A neutral Ir-on-Ni antisite defect (Ir_Ni) in LaIr₃Ni₂ in P6/mmm (36-atom cell) was studied in r²SCAN, where its mean density of states in a window of roughly ±0.4 eV centred on EF equals 0.874 states/eV per atom. Ga substituting for In (Ga_In) (next to 2 N and 2 P) in In₃NP₂ in I4̄m2 (1 in 15) was studied in r²SCAN, where its cell length a equals 3.952 Å, its cell length c equals 16.55 Å, its mean dopant–neighbour distance over the 4 closest atoms equals 2.205 Å and its change in cell volume per atom equals -1.753 %. Cd substituting for Pd (Cd_Pd) in PdAl₂ in Fm3̄m (1 in 16) was studied in HSE (remark: doubtful), where its mean density of states in a window of roughly ±0.4 eV centred on EF equals 0.271 states/eV per atom. Within DFT-LDA, magnesium sulfide(0 0 1) surface in P4₂/mnm (10.2 Å film) is found to have an electron affinity χ of 2.95 eV. A neutral O interstitial in TiW2 in I4/mmm (27-atom cell, W-rich) was studied in HSE (remark: doubtful: it includes the strain energy of another functional's geometry), where its E_form equals -2.33 eV. Sr₂RhZn(112̄0) surface in R3m (8.6 Å film) was studied in r2SCAN+D3(BJ), where its surface energy σ equals 0.81 J m-2. L12-ordered CrPt₃(1 1 1) surface (4.5 Å film) was studied in HSE (remark: doubtful), where its WF equals 5.21 eV. Within PET-MAD-S 1.6 (machine-learned potential), ZnY₂GeN₄ in Fmm2 is found to have a volume per atom of 14.7 Å³/atom. BaNi₂Si in P6₃/mmc was studied in GGA-PBEsol, where its volume per atom equals 19.2 Å³/atom. A neutral Se vacancy (site 4 of 7) in Pt4SSe7 in P3m1 (36-atom cell) was studied in r2SCAN+D3(BJ), where its average outward displacement of the defect's nearest neighbors equals -0.004 Å and its maximum atomic displacement in the host lattice equals 0.118 Å. Within r2SCAN+rVV10, the (010) surface of Fe2CoNi3 in Cmmm (20.9 Å film) is found to have a magnetic moment of 1.65 μB per atom. Within LDA+U, Fe substituting for Ca (Fe_Ca) in CaV₂O₅ in Pmmn (1 in 4) (remark: not the ground state) is found to have a total spin magnetic moment of the cell of 12 Bohr magnetons and a largest on-site spin moment of 3.703 Bohr magnetons. GaAl₂As₃(1 1 0) surface in Cmc2₁ (12.0 Å film) was studied in HSE, where its calculated energy band gap equals 2.12 eV. Within r2SCAN+rVV10, a neutral In-on-As antisite defect (In_As) (site 4 of 5) in In₆As₅Sb in C2 (36-atom cell) (remark: doubtful: the moment doesn't fit the electron count, so bands are partly filled on this k-mesh) is found to have a total spin magnetic moment of the cell of 0.513 Bohr magnetons and a largest on-site spin moment of 0.077 Bohr magnetons. CrWN₂(112̄0) surface in R3m (4.3 Å film) was studied in GGA-PBEsol (remark: not the ground state), where its magnetic moment equals 0.07 μB per atom. Within N12, Sc substituting for Hf (Sc_Hf) (4-fold site) in HfZrS₃Te in P2/m (1 in 4) (remark: doubtful: it includes the strain energy of another functional's geometry) is found to have a ΔE_sub of -0.03 eV. Within HSE, the (100) surface of Ba2As in I4/mmm (4.9 Å film) is found to have a WF of 2.18 eV. Within HSEsol, Cd₄HgS₃Se₂(0 1 0) surface in Imm2 (10.5 Å film) is found to have a calculated energy band gap of 1.89 eV. PtCu₂(101̄0) surface in P3̄m1 (6.9 Å film) was studied in HSE12s (remark: doubtful: it includes the strain energy of another functional's geometry), where its surface energy σ equals 1.80 J m-2. Pt₂In₃Ga in Pn3̄m was studied in GGA-PBEsol, where its ΔE_mix vs. Fm3̄m PtIn₂ and Fm3̄m PtGa₂ equals 38.49 meV per atom. A neutral Pt vacancy in Ti3PtC2 in P63/mmc (48-atom cell) was studied in r²SCAN, where its mean density of states in a window of roughly ±0.4 eV centred on EF equals 0.536 states/eV per atom. Within HSE, SrRhO6At in P312 is found to have a calculated largest eigenvalue gap in the neighborhood of the Fermi level of 1.805 eV and a calculated occupied-unoccupied gap of 1.504 eV. Within optPBE-vdW, the (110) surface of Y3Pt2Si3 in Cmcm (7.8 Å film) (remark: doubtful: it includes the strain energy of another functional's geometry) is found to have a surface energy σ of 1.76 J m-2. In experiments on undoped BeO (wurtzite, P63mc), the band gap is 10.6 eV. Within r²SCAN, Ru substituting for Be (Ru_Be) in wurtzite beryllium oxide (12.5% Ru) is found to have a calculated largest eigenvalue gap in the neighborhood of the Fermi level of 2.355 eV and a calculated occupied-unoccupied gap of 1.882 eV.